InGaPAs (space group Pmm2) by PBE -> unit-cell parameter a 4.110 Å, cell parameter along the b axis 4.139 Å, c 5.885 Å, calculated density 4.817 g/cm3, average distance from each atom to its closest neighbor 2.486 Å
Ir by PBEsol -> density of electronic states g(E) within roughly 0.2 eV on either side of the Fermi level 0.905 states/eV per atom, average Fermi velocity 7.937 10⁵ m/s, G_Hill 242.5 GPa, VRH Young's modulus 602.9 GPa, single-crystal elastic constant C11 648.6 GPa, single-crystal elastic constant C12 262.3 GPa [measured: shear modulus 209 GPa (polycrystal, 298 K), Young's modulus 530 GPa (fcc, 298 K, annealed), C11 580 GPa (fcc, 298 K), C12 242 GPa (single crystal, 300 K)]
Y2Ga3N5 (space group I4/mmm, No. 139) by PBE (remark: doubtful) -> hole conductivity effective mass (directional harmonic mean) 0.315 m_e
Mg3Ag4In (space group R-3m, No. 166), +1% equibiaxial strain in (0001), other strain components zero by PBE -> density of electronic states g(E) within roughly 0.2 eV on either side of the Fermi level 0.257 states/eV per atom
tetragonal BaTiO3 (space group P4mm), -0.5% uniaxial strain along [001] by GW (G0W0 from LDA) -> calculated band gap Eg 3.39 eV [measured: unstrained BaTiO3 (tetragonal, P4mm): band gap 3.3 eV]
HfZr4CN4 (space group R3m, No. 160) by PBE -> density of electronic states g(E) within roughly 0.2 eV on either side of the Fermi level 0.316 states/eV per atom
In4AlN3Sb2 (space group R3m, No. 160) by LAK (remark: doubtful: it includes the strain energy of another functional's geometry) -> formation energy -0.20 eV atom⁻¹
HfSiC2 (space group P3m1, No. 156) by PET-MAD-S 1.6 (machine-learned potential) (remark: without LO-TO splitting) -> highest Γ-point phonon frequency 926 1/cm
Ga6TeSe2S3, sheet, -1.6% uniaxial strain along a shortest lattice vector by r2SCAN -> average distance from each atom to its closest neighbor 2.409 Å, thickness excluding van der Waals radii 4.878 Å, shortest Se nearest-neighbour distance 2.423 Å, maximum distance from Se to its first-shell neighbors 2.435 Å, lateral strain ε_lat (in-plane) 0.432 %
6H-SiC by PBEsol -> hole conductivity effective mass (directional harmonic mean) 0.624 m_e [measured: hole mass 1 m_e (6H, p-type, Hall measurements)]
ZrWMo2N4 (space group P-3m1), -0.5% biaxial strain in the (11-20) plane by PBE (remark: doubtful: the k-mesh, or the interpolation on it, may be too coarse) -> density of electronic states g(E) within roughly 0.2 eV on either side of the Fermi level 0.391 states/eV per atom
AgCu2Al (space group P3m1) by PW91 -> formation energy -0.08 eV atom⁻¹
Bi2TaNbO8 (space group Pm, No. 6), uniaxial strain ∥ [100]: +1.5% by PBEsol -> calculated band gap Eg 2.10 eV
CdZn3O4 (space group Cm, No. 8) by PBEsol+D3(BJ) (remark: doubtful: the gap is so narrow that the bands may be inverted) -> hole conductivity effective mass (directional harmonic mean) 0.207 m_e
hexagonal close-packed Mg, -2.4% isotropic strain within the (11-20) plane by MACE-MPA-0 (machine-learned potential) -> wavenumber of the lowest-lying optical phonon at the Brillouin zone centre (negative if imaginary) 121.3 1/cm
Ge4Si (space group C2/m, No. 12), +0.8% isotropic strain within the (100) plane by revPBE -> calculated Eg (direct) 0.209 eV [measured: Si0.2Ge0.8 (hexagonal (lonsdaleite, 2H) random alloy, P63/mmc): band gap 0.57 eV (nanostructure, 4 K, photoluminescence)]